gas-phase reaction W(NtBu)2I2 → W(NtBu)2I + I by PBE0-D3(BJ) → BDE_298 316.1 kJ/mol, reaction entropy at 298 K and 1 bar 154 J/(mol K)
an isolated pair of neutral Si and Zr atoms, lowest electronic state found, relative to the separate atoms by scalar-relativistic CCSD(T) (remark: not checked against measurements) → interaction potential at an internuclear distance of 2 Å -1.511 eV, interaction potential at an internuclear distance of 2.2 Å -2.433 eV
InGaZnO4 [P2/m], vacancy of Ga, Ga and Zn ordered in rows, charge -2, spin 1/2, about Cs symmetry, nucleus: Ga with 5 O at 1.81 to 2.15 Å, 2.15 Å from the atom with the most spin by PBEsol on HSE06 geometries (remark: this charge is never the stable one; a lower, rearranged state exists; the state is in doubt; the isotropic part lacks core polarization) → Fermi contact term for ⁶⁹Ga -39.3 MHz, dipolar hyperfine coupling T(⁶⁹Ga) (A∥ = A_iso + 2T) 0.25 MHz
dissociative electron ionisation of an isolated TaHCl molecule into TaH⁺, atomic chlorine and 2 outgoing electrons by ωB97M-V//ωB97X-D3(BJ) (remark: not checked against measurements; a ground state's spin is unsure) → thermodynamic threshold energy at 0 K 12.05 eV
α-cristobalite SiO2(101) surface with 2.4 OSi(CH3)3 and 2.4 OH groups per nm², surface C atom (bonded to 2 H and Si, and to C of the adsorbate; 0.3 Å below the adsorbate-free surface's top heavy atom) beside reacted CF2 (turned into CHF2 (with H from the slab, on C)), coverage 0.61 per nm² by PBEsol ΔSCF on r2SCAN+rVV10 geometries (remark: its lab check passed, but had no case like this; one of several forms of this termination; other products may be lower) → C 1s binding energy (referenced to the vacuum level of the adsorbate-free surface, calibrated to one measured line) 289.73 eV
amorphous GaZnO_x (Ga/Zn = 5/1), Ga atom (with a share of the trapped electrons; neighbours O at 1.87, 1.90 and 1.92 Å; nearest metal Ga at 2.47 Å; 3.35 Å from the defect) at interstitial H (charge -1; as a hydroxyl; nearest metals Ga at 2.4 Å, Ga at 2.4 Å, Zn at 2.9 Å, Ga at 2.9 Å and Ga at 3.3 Å) by HSE06 on r2SCAN geometries (remark: such values missed their lab check; a learned potential made the glass; metals trap two of the electrons, and in HSE06 such forms are almost never as stable as charge +1) → ⁷¹Ga quadrupole coupling C_Q (eQV_zz/h) 28.4 MHz, quadrupolar asymmetry 0.38
WOCl4* + Si* -> WOCl3* + SiCl* step on the Si-terminated tetragonal WSi2(112) slab by harmonic transition-state theory on optB88-vdW//rev-vdW-DF2 (remark: the same calculation in rev-vdW-DF2 missed its lab check on barriers; the surface itself rearranges; the saddle has no imaginary mode on a rigid slab; the barrier may be far too high, as the path may not begin at the reactant's lowest pose) → log10(k_rev/s⁻¹) at 300 °C, per site at unit coverages 2.8
dissociation of adsorbed TaF3 into TaF2* and F* on Si-terminated TaSi2(10-12) by RPBE//rev-vdW-DF2 (remark: this method puts whole depositions too far uphill) → reaction energy E_rxn, non-interacting separate adsorbates -0.41 eV
O atom elimination from MoOCl3 upon gas-phase electron capture to leave the MoCl3⁻ anion by ωB97M-V//ωB97X-D3(BJ) (remark: not checked against measurements; unsure, as CCSD(T) disagrees) → thermodynamic threshold energy at 0 K 3.29 eV
wurtzite GaN with In on 33.3% of the cation sites, (0001) film at +2% biaxial strain, one quasi-random Ga32In16N48 cell by PBEsol (remark: not checked against measurements) → open-circuit LA velocity along c, v_L^D 6.76 km/s
amorphous InZnO_x (In/Zn = 1/1), metal atom (of those within 4 Å) whose 1s level changes most at interstitial H (charge +1) by r2SCAN ΔSCF (remark: not checked against measurements; a learned potential made the glass; most sites include a lasting rearrangement of the glass) → In 3d binding energy shift scatter (1σ, 8 sites where the selected atom is In) 0.13 eV
H-transfer step from adsorbed HCOO to the Mo(321) surface, HCOO* → CO2* + H* by r2SCAN+rVV10//rev-vdW-DF2 (remark: the same calculation in rev-vdW-DF2 missed its lab check) → E_TS − E_IS, with the adsorbed reactant as initial state 0.75 eV
GaAs (F-43m) with C on 3.12% of the As sites (6.9×10²⁰ cm⁻³), periodic array of neutral dopants, at the undoped r2SCAN lattice, no spin-orbit coupling by LAK on r2SCAN geometries (remark: the same calculation in HSE06 missed its lab check) → computed host band gap change from the same number of free holes alone (jellium countercharge, no dopant atoms) 0.000 eV, optical gap widening in a charged cell of the undoped host with as many holes and a uniform negative background 0.414 eV, optical effective mass of the undoped host with the same number of holes in a jellium background 0.427 m₀, unscreened plasma energy of the undoped host at the same hole concentration with a jellium background 1.49 eV
anatase (titanium dioxide), H–N defect pair (H_{i}–N_{O}), charge 0, Cs symmetry, local vibrational mode: the highest of 2, mainly a stretch of N-H by r2SCAN → anharmonic fundamental wavenumber without mode coupling 3210 1/cm, anharmonic wavenumber of the first overtone 6258 1/cm, anharmonic fundamental frequency with H replaced by D 2372 1/cm, anharmonic H/D frequency ratio 1.353, relative anharmonic shift from the harmonic wavenumber -4.6 %
tetragonal P42/nmc Hf0.5Zr0.5O2 with Al and P substituting 9.38% and 9.38% of the cations, respectively, stress-free, one quasi-random Hf13Zr13Al3P3O64 cell by r2SCAN (remark: not checked against measurements; the tetragonal cell is distorted, and is tetragonal only on average) → computed bandgap (counting any defect levels) 4.3 eV
amorphous InGaO_x (In/Ga = 1/1), O atom (bonded to 2 In and 1 Ga; 2.89 Å from the defect) at an O vacancy (charge 0; the missing O was bonded to 2 In and 1 Ga; nearest metals In at 1.8 Å, In at 2.3 Å, Ga at 3.0 Å, Ga at 3.1 Å and Ga at 3.3 Å) by LAK on r2SCAN geometries (remark: such values missed their lab check; a learned potential made the glass) → ¹⁷O QCC (C_Q) 5.42 MHz
(100)-oriented Si0.5Ge0.5 in the 2×1 dimer reconstruction with one chemisorbed H at every dimer atom, C atom (in CF2; bonded to 2 F, and to Si and Ge of the surface) of reacted CF2 (inserted into a surface Ge-Si bond), coverage 0.82 per nm² by HSE06 ΔSCF on r2SCAN+rVV10 geometries (remark: one random arrangement of the alloy; other products may be lower) → C 1s binding energy (referenced to the vacuum level of the adsorbate-free surface, calibrated to one measured line) 292.24 eV
gas-phase reaction Ge(NEt2)4 → GeH(NEt2)3 + EtN=CHMe by ωB97M(2)//PBE0-D3(BJ) (remark: not checked against measurements) → one-step enthalpy of the transition state relative to the reactants at 298 K 291.3 kJ/mol
B2 ZrZn by rev-vdW-DF2 → V/N 18 Å³ per atom [lab value: volume 18.56 Å³/atom (diffraction)]
gas-phase ligand exchange Rh(C2H4)2Cp + Al(CH3)3 → Rh(C2H4)2(CH3) + Al(CH3)2Cp by PBE0-D3(BJ)//ωB97X-D3(BJ) (remark: not checked against measurements) → enthalpy of reaction at 298 K 120.8 kJ/mol
β-silicon nitride, vacancy–C defect pair (Va_{N}–C_{N}), charge +1, spin 1/2, on the N site with 3 Si at a mean 1.74 Å and the N site with 3 Si at a mean 1.74 Å, about C1 symmetry, nucleus: C with 3 Si at 1.82 to 1.85 Å, part of the defect and with the most spin by PBEsol on HSE06 geometries (remark: this charge is never the stable one) → isotropic ¹³C hyperfine coupling constant 49.7 MHz, dipolar part of the ¹³C hyperfine interaction, (A∥ − A_iso)/2 59.4 MHz, N↑ − N↓ in the atom's Voronoi cell 0.696 electrons
adsorbate-free CoSi2(111) cut to expose an intact Si-Co-Si sandwich layer, N atom (bonded to 2 Si and 2 Co of the surface) of reacted NF3 (split into N (on Co and Si) and 3 × F (on Si)), coverage 0.91 per nm² by PBEsol ΔSCF on r2SCAN+rVV10 geometries (remark: not checked against measurements; other products may be lower) → N 1s CLS relative to N coordinated to 3 F in an isolated NF3 molecule, with the pre-adsorption surface work function added -11.86 eV
diamond(111), with one H on each top C atom, band of the umbrella of CH3 bonded to Si (mixed with the bend of CH bonded to three C; 2 modes per cell) at the reacting site after the step C-H* + SiMe3(NMe2) → C-SiMe3* + HNMe2, 0.9 nm² cell by PBEsol (remark: not checked against measurements; the product may have lower forms; rough, from few k-points) → infrared band strength per cell, summed over the two in-plane axes 17 km/mol
Al-doped antipolar orthorhombic Pbca HfO2 with 12.5% Al on the cation sites and 3.12% charge-compensating O vacancies on the O sites, stress-free, one quasi-random Hf28Al4O62 cell by r2SCAN+rVV10 → Q_Bader(Al), mean 2.59 e, Q_Bader(Hf), mean 2.72 e, Q_Bader(O), mean -1.40 e
intermediate of the gas-phase ligand exchange Ir(acac)(CO)2 + BCl3 → IrCl(CO)2 + BCl2OC(CH3)(CHC(CH3)(O)), singlet, with both the old and the new bonds; acac: acetylacetonate by ωB97X-D3(BJ) → entropy change from the isolated reactants at 298 K and 1 bar -163.2 J/(mol K), net charge of the first reactant fragment from Hirshfeld population analysis 0.23 e
the aqueous cleavage of the Si-N bond of Si(NH2)3-NH2 (a cluster model of silicon nitride) by F⁻, 3 further explicit waters, etchant at 1 mol/L, associative path by ωB97M-V/SMD//B3LYP-D4 (remark: this method missed its lab check) → electronic complexation energy (reactant complex minus separated reactants) -39.2 kJ/mol, electronic energy of TS1 (Si–F bond formation) relative to the isolated reactants -4.1 kJ/mol, relative electronic energy of the first intermediate (adduct, separated reactants = 0) -27.1 kJ/mol, relative electronic energy of TS2 (H transfer, separated reactants as zero) -16.9 kJ/mol, electronic energy of the addition intermediate Int2 relative to the separated-reactant asymptote -35.5 kJ/mol, electronic energy of the silicon–nitrogen bond cleavage transition state (TS3) referenced to the infinitely separated reactants -4.2 kJ/mol
gaseous Zn(NHtBu)2, name: bis(tert-butylamido)zinc by PBE0-D3(BJ)//ωB97X-D3(BJ) (remark: not checked against measurements) → vertical IE 7.52 eV, adiabatic ionization potential 7.23 eV
amorphous InGaZnO_x (In/Ga/Zn molar ratio 3/1/2), In atom (bonded to 6 O at 2.12 to 2.42 Å), defect-free, quenched sample 6 by r2SCAN (remark: such values missed their lab check, which had only other elements; a learned potential made the glass) → quadrupole coupling constant C_Q of ¹¹⁵In -108 MHz, quadrupolar asymmetry 0.77
Rh adatom on freestanding h-BN monolayer with a one-ring, six-atom pore, 6 rim atoms each bonded to one H, at the transition state for passing through by r2SCAN+rVV10 → ΔE_def(sheet) 0.33 eV
Ru(0001) (clean surface), ordered monolayer of the phosphonic acid C4H11O3P (R-PO(OH)2 → RPO3H* + ½ H2, R = butyl), 3.17 molecules per nm², 1 per cell by optB88-vdW on rev-vdW-DF2 geometries (remark: not checked against measurements) → reaction energy per molecule relative to the uncoated surface and gas-phase molecules (negative = favorable) -2.50 eV
aqueous cleavage of the Si-Si bond of SiH2-SiH2 in the ring SiH2(SiH2)3 (a cluster model of amorphous silicon) by F⁻, 3 further explicit waters, etchant at 1 mol/L, associative path by PBE0-D3(BJ)/SMD//B3LYP-D4 (remark: this method missed its lab check) → Δ‡G at 25 °C (greatest increase from the reactants or any preceding local minimum) 54.5 kJ/mol, decadic logarithm of the Eyring–Polanyi rate per bond in s⁻¹ at 25 °C with etchant at 1 mol dm⁻³ 3.2
Σ15 (5-12)[11-2] symmetric tilt grain boundary in rock-salt MgO by PBEsol (remark: not checked against measurements) → excess energy of the grain boundary per unit area 2.219 J/m²